DFT results

Task: estimate the DFT-PBEsol result for zinc-blende GaP (under biaxial strain of -3% in the (111) plane, other dimensions fixed).
Answer: lowest zone-center optical phonon frequency (negative if imaginary) 380.4 cm⁻¹, mean electronic dielectric constant ε_∞ 10.30, isotropically averaged refractive index n(λ → ∞) 3.210 and Δn (n_e − n_o) 0.067
Experimentally, unstrained GaP (F-43m) has a refractive index of 3.36 (at 640 nm). Experimentally, unstrained GaP (cubic, F-43m) has an electronic permittivity of 8.8.

Q: What does rigid-ion Morse (force field) give for delafossite CuAlO2 [R-3m] (-1% biaxial strain in the (0001) plane)?
A: The V/N is 10 Å³/atom.
Measurements on unstrained CuAlO2 (R-3m) find a volume of 10.04 Å³/atom (diffraction).

Q: What does DFT-PBEsol give for TiNb2Al [P4/mmm]?
A: The orientation-averaged ρλ product is 9.587 10⁻¹⁶ Ω m², the basal-plane ρλ is 8.976 10⁻¹⁶ Ω m², the ρ × λ parallel to the c axis is 11.10 10⁻¹⁶ Ω m² and the Poisson's ratio (Hill) is 0.375.

Task: estimate the DFT-PBEsol result for IrRhCu6 [P-6m2].
Answer: K_0 203 GPa

Q: What does DFT-PBE give for MgCuO2 [P-4m2] (remark: doubtful: a missing or small moment may come from starting with too little spin, or none)?
A: The total magnetic moment per atom is 0.0 μ_B/atom.

Task: estimate the LDA (VWN) result for rock-salt YS (ε_biax = -0.8% in the (001) plane).
Answer: N(E) within ~0.2 eV of E_F 0.429 states/eV per atom and average electron speed at the Fermi level 9.115 10⁵ m/s

Task: estimate the DFT-PBEsol result for Lu3TiN4 [Pm-3m].
Answer: mass per unit volume 10.81 g/cm3, average nearest-neighbor distance 2.294 angstrom, lattice parameter along the a axis 4.588 angstrom, mean nearest-neighbour (NN) distance of lutetium for a coordination number of 6 2.294 angstrom and mean nearest-neighbour (NN) distance of titanium for a coordination number of 6 2.294 angstrom

Task: estimate the DFT-PBEsol result for B3 ZnO.
Answer: C44 62.93 GPa, Poisson's ratio (Hill) 0.379, longitudinal sound speed in the polycrystalline material 5.886 km s⁻¹, isotropic aggregate V_S 2.602 km s⁻¹ and Debye characteristic temperature from elastic data 384.2 K
In experiments on ZnO (P63mc), the Poisson's ratio is 0.348 (ceramic, 298 K, 1.8% porosity) and the transverse speed of sound is 2.73 km/s (303 K). In experiments on ZnO (hexagonal, point group 6mm, P63mc), the longitudinal speed of sound is 6400 m/s (single crystal, extensional mode). In experiments on ZnO (wurtzite, P63mc), the Debye temperature is 416 K (calorimetric, low-temperature limit).

Task: estimate the DFT-PBEsol result for Hf2Cd [I4/mmm].
Answer: C13 79.48 GPa, C33 132.2 GPa, C44 68.65 GPa, Poisson's ratio (Hill) 0.297, longitudinal sound speed in the polycrystalline material 3.601 km s⁻¹ and isotropic aggregate V_S 1.935 km s⁻¹

Q: What does DFT-PBEsol give for L10 PtCd?
A: The heat of formation is -0.3 eV/atom.

Task: estimate the DFT-r2SCAN result for wurtzite AlP [P63mc].
Answer: hole eff. mass (directional harmonic avg.) 0.471 m0

Task: estimate the PET-OMAD-S (machine-learned potential) result for Be2TeS [P-4m2].
Answer: Hill-averaged shear modulus G_H 49.36 GPa, isotropic Young's modulus in the Voigt–Reuss–Hill (VRH) scheme 120.5 GPa, highest zone-center phonon frequency of the computed cell 603.3 cm⁻¹, energy relative to the composition-weighted average of BeTe and BeS in their F-43m forms 101.3 meV per atom, Poisson's ratio (Hill) 0.221 and longitudinal sound speed in the polycrystalline material 5.789 km s⁻¹

Task: estimate the rigid-ion Morse (force field) result for stishovite (SiO2) (at a pressure of 16 GPa).
Answer: V/N 8 Å³/atom
In experiments on SiO2 (P42/mnm) at ambient pressure, the volume is 7.77 Å³/atom (diffraction).

Q: What does DFT-PBEsol give for TlCu2Se2 [I4/mmm]?
A: The N(E) within ~0.2 eV of E_F is 0.450 states/eV per atom, the Hill-averaged shear modulus G_H is 19.86 GPa, the isotropic Young's modulus in the Voigt–Reuss–Hill (VRH) scheme is 52.13 GPa, the C11 is 82.57 GPa, the C12 is 32.42 GPa and the C13 is 32.04 GPa.

Q: What does DFT-PBEsol give for MgZnO2 [P4/mmm] (sheared by +4.5% between the [001] and [100] axes)?
A: The electron effective mass is 0.24 m0.

Q: What does DFT-PBEsol give for AuAgLi2 [Fm-3m]?
A: The K_0 is 61 GPa.

Q: What does DFT-PBEsol give for kotulskite (PdTe) (uniaxial [0001] strain of -2.4%)?
A: The mean lateral strain ε_lat is 0.781 %.

Q: What does MACE-MPA-0 (machine-learned potential) give for RhAgCu2 [P4/mmm]?
A: The lowest zone-center optical phonon frequency (negative if imaginary) is -25.47 cm⁻¹.

Task: estimate the PBE0@PBE result for NaInSe2 [R-3m].
Answer: computed energy gap 2.5 eV

Task: estimate the PET-OMat-S (machine-learned potential) result for MoP [P-6m2] (ε_biax = +1.5% in the (10-10) plane) (remark: without LO-TO splitting).
Answer: highest phonon wavenumber at q = 0 (without LO–TO splitting) 389 cm⁻¹
Experimentally, unstrained MoP (P-6m2) has a highest zone-centre phonon of 409 cm⁻¹ (single crystal, Raman at room temperature).

Q: What does CHGNet 0.3.0+D3(BJ) (machine-learned potential) give for BeTe [F-43m] (+1% uniaxial strain along [111])?
A: The V/N is 22 Å³/atom.

Q: What does DFT (LDA) give for zinc-blende CdSe [F-43m]?
A: The V/N is 27 Å³/atom.
As measured, CdSe (P63mc) has a volume of 28.05 Å³/atom (diffraction).

Task: estimate the DFT-PBEsol result for wurtzite ZnS [P63mc] (at 2.5 GPa).
Answer: Debye characteristic temperature from elastic data 349.5 K
When ZnS (sphalerite, F-43m) at ambient pressure is measured, the Debye temperature is 310 K.

Q: What does rSCAN give for KLaS2 [R-3m]?
A: The electron effective mass is 0.69 m0.

Q: What does DFT-PBE give for Hf3ZrN4 [Pm-3m]?
A: The N(E) within ~0.4 eV of E_F is 0.306 states/eV per atom.

Q: What does DFT-PBEsol give for Zr2HfCN2 [I4/mmm]?
A: The C33 is 564.8 GPa, the C44 is 155.5 GPa, the directionally averaged bare plasma frequency is 6.798 eV, the bare in-plane plasma frequency ω_p,ab is 7.194 eV, the unscreened plasma frequency along c is 5.929 eV and the orientation-averaged ρλ product is 9.846 10⁻¹⁶ Ω m².

Q: What does GFN1-xTB (tight binding) give for zinc-blende SiGe (ε_biax = -0.5% in the (001) plane)?
A: The electron effective mass is 0.30 m0.

Task: estimate the DFT-PBE result for TiSiC2 [R3m] (using the GeSiC2 cell parameters).
Answer: N(E) within ~0.2 eV of E_F 0.243 states/eV per atom and average electron speed at the Fermi level 2.011 10⁵ m/s

Task: estimate the optB88-vdW result for InPd2Sb [P-6m2].
Answer: heat of formation -0.3 eV/atom

Task: estimate the DFT-PBE result for TiNbB [P3m1].
Answer: N(E) within ~0.2 eV of E_F 0.769 states/eV per atom and average electron speed at the Fermi level 2.572 10⁵ m/s

Task: estimate the DFT-PBEsol result for IrHg2 [P4/mmm].
Answer: mass per unit volume 15.53 g/cm3, average nearest-neighbor distance 2.748 angstrom, lattice parameter along the a axis 4.642 angstrom, c 2.944 angstrom and ⟨d⟩ from the Ir site to its 10 NNs 2.788 angstrom

Q: What does LAK give for B2AsSb [P-4m2]?
A: The lowest zone-center optical phonon frequency (negative if imaginary) is 168.6 cm⁻¹.